When HgBeS$_{2}$ in R3m is calculated with GW (G0W0 from PBE), the calculated minimum direct band gap is 1.609 eV.

When AlBN$_{2}$ in Pmmn is calculated with LAK, the calculated minimum direct band gap is 4.607 eV.

When Ga$_{8}$Te$_{3}$Se$_{3}$S$_{2}$ in Cm (uniaxial [010] strain of +4.5%, laterally clamped) is calculated with PBE+D3(BJ), the calculated minimum direct band gap is 0.341 eV.

When beta-quartz germania in P6$_{2}$22 is calculated with PBE+D3(BJ), the calculated minimum direct band gap is 2.932 eV. In the lab, GeO2 (rutile, P42/mnm) shows a band gap of 4.6 eV (single crystal, spectroscopic ellipsometry).

When lithium aluminum oxide (LiAlO$_{2}$) in P6$_{3}$/mmc (fixed LiGaO$_{2}$ cell) is calculated with HSE06, the calculated minimum direct band gap is 5.172 eV.

When Sc2GaAlO6 in P-6m2 is calculated with GW (G0W0 from PBE), the calculated minimum direct band gap is 5.546 eV.

We ran PBE0 on ordered WSe$_{0.5}$Te$_{1.5}$ in P3m1 (P = 4 GPa) and found that its calculated minimum direct band gap is 2.107 eV.

We ran PBEsol on Li5Cl4Br in Immm (-1.2% biaxial strain in the (010) plane) and found that its calculated minimum direct band gap is 5.570 eV.